DFT results

Task: estimate the GFN1-xTB (tight binding) result for In4SbAs2P (P-42m, tetragonal) ((110)-plane biaxial strain: -1%).
Answer: volume per atom 27.9 Å³/atom

Task: estimate the PBE+D3 result for CdMg3O4 (P4mm) (remark: doubtful).
Answer: density of states within about 0.2 eV of the Fermi energy 0.027 states/eV per atom

Q: What does LDA give for Sc3In2N5 (I4/mmm, tetragonal) (remark: doubtful: the gap is so narrow that the bands may be inverted)?
A: The electron effective mass is 0.25 m0.

Q: What does r²SCAN give for TaNb2AsP2 (Cm, monoclinic) (ε_[100] = +2%, uniaxial)?
A: The volume per atom is 16.6 Å³/atom.

Task: estimate the SCAN result for HgTe (F-43m, cubic).
Answer: volume per atom 34.0 Å³/atom
Measurements on it find a volume of 33.50 Å³/atom (diffraction).

Task: estimate the PET-OMAD-S (machine-learned potential) result for HfZrTi2N4 (R3m, rhombohedral).
Answer: lowest Γ-point phonon frequency excluding acoustic modes (imaginary reported as negative) 116.0 cm-1

Q: What does PBE give for BaSrHfSnO6 (Pmmm, orthorhombic)?
A: The formation energy per atom is -2.80 eV/atom.

Q: What does PET-OMat-S (machine-learned potential) give for ZrPtGe2 (Pmc2_1, orthorhombic)?
A: The formation energy per atom is -0.51 eV/atom.